Computed values

Pd2Ni3 (R-3m) by EAM (force field) → atomic volume 13 A^3/atom
CsPbCl3 (R3m), +0.5% biaxial strain in the (0001) plane by AM05 → computed bandgap energy 1.9 eV
SnGeSe4, two-dimensional (2D) nanosheet by DFT-LDA → IP 5.8 eV
NbTi2HfO8 (Imm2) by WC (remark: doubtful: it includes the strain energy of another functional's geometry) → formation enthalpy -3.2 eV per atom
TiKOSe (Pmm2) by DFT (PBE) → computed bandgap energy 0.0 eV
Al2NP (R3m), -2% biaxial strain parallel to (0001) by PBE+D3(BJ) (remark: without LO-TO splitting) → maximum zone-center phonon frequency (no LO-TO splitting) 654 cm^-1
ScNbO4 (P-4m2), at 6 GPa by HSE06 hybrid DFT → computed direct band gap 3.546 eV; vs experiment: ScNbO4 (monoclinic wolframite-type, P2/c) at ambient pressure: band gap 4.8 eV (powder, UV-vis diffuse reflectance)
CdPbSSe (P-6m2), at 3 gigapascals by PBE+D3(BJ) → atomic volume 29 A^3/atom
C3Si3N8 (R-3m) by DFT (PBEsol) → atomic volume 7 A^3/atom
Na3LiAl4O8 (C2) by r2SCAN meta-GGA → mh* (harmonic average over directions) 2.526 m_0
SnPtS2Se2, sheet, -1.2% biaxial strain in its plane by DFT (PBE) (remark: doubtful) → IP 5.8 eV
PtMoS2Te2 (P3m1) by LAK → average DOS within approximately ±0.2 eV of the Fermi level 0.523 states/eV per atom
Pb5C3Ge2 (Imm2) by DFT (PBE) → atomic volume 24 A^3/atom
BiSbTe3 (Cm), at 1 GPa by r2SCAN meta-GGA → computed bandgap energy 0.0 eV
Al2B3N5 (R3m), ε_[0001] = +3%, uniaxial by SevenNet-0 (machine-learned potential) → E_strained − E_unstrained 12.71 meV atom⁻¹, stress along the uniaxial loading direction (positive for tension) 16.93 GPa
Sr2EuI6 (C2/c) by PBE+U → largest single-site spin moment (m_max) 6.750 Bohr magnetons
GaInSSe (P3m1), +3% biaxial strain parallel to (0001) by PET-OMat-S+D3(BJ) (machine-learned potential) → E_strained − E_unstrained 13.01 meV atom⁻¹, mean in-plane stress σ∥ (positive = tensile) 2.611 GPa
Zr2HfN3 (P-3m1) by DFT-LDA → lattice constant a 3.184 Å, lattice constant c 7.817 Å, calculated density 9.752 g cm⁻³, mean nearest-neighbor separation 2.239 Å
Zn3Mg4O7 (R-3m), R-3m configuration, 29% heteroatomic pairs by DFT (PBEsol) → E_rel (reference: R-3m ordering, 43% unlike pairs) 1.293 meV atom⁻¹
AlGaCo8Y2 (Cmmm) by DFT (PBE) → computed bandgap energy 0.0 eV
MgHgS2 (P-4m2) by GW (G₀W₀@PBE) → computed bandgap energy 2.0 eV
BiSe (bismuth monoselenide) (P21/c) by PBE+D3(BJ) → formation enthalpy -0.2 eV per atom; vs experiment: BiSe (P-3m1): formation enthalpy -48.1 kJ/mol, or -0.249 eV/atom (298.15 K, direct synthesis calorimetry)
HfZr2SnS8 (I-4), at 4 GPa by DFT (PBE) → mh* (harmonic average over directions) 0.512 m_0
TaNb4As5 (C2/m) by MACE-MPA-0 (machine-learned potential) → lowest Γ-point phonon frequency excluding acoustic modes (imaginary reported as negative) -25.93 cm^-1